DFT results

[HSE06] AuBiCs₂ (Cmcm, orthorhombic), Te replacing Bi, on 1 of 8 sublattice sites (remark: doubtful: the moment doesn't fit the electron count, so bands are partly filled on this k-mesh): calculated widest gap near the Fermi level = 0.789 eV, calculated gap between filled and empty levels = 0.000 eV, net spin moment of the cell = 0.750 μB, largest spin moment on one atom = 0.078 μB
[HSE06] S₄Se₂Sn₃, neutral Se vacancy in a sheet, simulation box of 36 atoms: calculated widest gap near the Fermi level = 1.608 eV, largest spin moment on one atom = 0.059 μB
[r2SCAN+D4] LiCN₄H₂O, nanosheet: calculated widest gap near the Fermi level = 4.594 eV, calculated gap between filled and empty levels = 4.594 eV
[GW (G0W0 from r2SCAN)] Be₂La₂O₅ (C2/c, monoclinic), Br replacing O (site 3 of 4), on 1 of 20 sublattice sites: calculated widest gap near the Fermi level = 4.032 eV, calculated gap between filled and empty levels = 1.367 eV
[HSE06] Ge₃Pt₅Si₂Ti₅ (R3m, rhombohedral): calculated widest gap near the Fermi level = 1.655 eV, calculated gap between filled and empty levels = 1.655 eV
[r2SCAN50] Al₉As₂Ga₆P₁₀Sb₃ (C2, monoclinic), pair in the middle configuration: calculated widest gap near the Fermi level = 3.425 eV, calculated gap between filled and empty levels = 3.425 eV
[DD-r2SCANH] GdInO3 (P63cm): calculated widest gap near the Fermi level = 4.103 eV, calculated gap between filled and empty levels = 4.103 eV, largest spin moment on one atom = 6.802 μB
[HISS] AlCrSe₃ (Cmc2₁, orthorhombic): calculated widest gap near the Fermi level = 1.481 eV, calculated gap between filled and empty levels = 1.481 eV, largest spin moment on one atom = 3.192 μB
[DSH] AsO₃Sc (R3m, rhombohedral): calculated widest gap near the Fermi level = 6.730 eV, calculated gap between filled and empty levels = 6.730 eV
[HSE12] Zr2FePtSb2 (I-42d), neutral Pt vacancy, 24-atom cell: calculated widest gap near the Fermi level = 1.162 eV, calculated gap between filled and empty levels = 1.162 eV
[HSE12] LaScBi2O6 (R3), N substituting for O (site 2 of 2), 1 in 24: calculated widest gap near the Fermi level = 2.657 eV, calculated gap between filled and empty levels = 2.657 eV, net spin moment of the cell = 1 μB, largest spin moment on one atom = 0.683 μB
[TPSS] B20 RuSi: calculated widest gap near the Fermi level = 0.243 eV, calculated gap between filled and empty levels = 0.243 eV [measured: band gap 0.31 eV (activated resistivity)]
[HLE16] Mg₂O₅Te (C2/c, monoclinic): calculated widest gap near the Fermi level = 2.901 eV, calculated gap between filled and empty levels = 2.901 eV
[HSE06] InSiTe₃ (P3̄1m, trigonal): calculated widest gap near the Fermi level = 0.937 eV, calculated gap between filled and empty levels = 0.937 eV
[r2SCAN] KNbO3 (Fd-3m), Hf substituting for Nb, 1 in 8: calculated widest gap near the Fermi level = 3.615 eV, calculated gap between filled and empty levels = 0.000 eV
[TPSS] B₂O₅SrZn (C2, monoclinic), neutral O vacancy (site 3 of 3), simulation box of 27 atoms: calculated widest gap near the Fermi level = 3.493 eV, calculated gap between filled and empty levels = 3.493 eV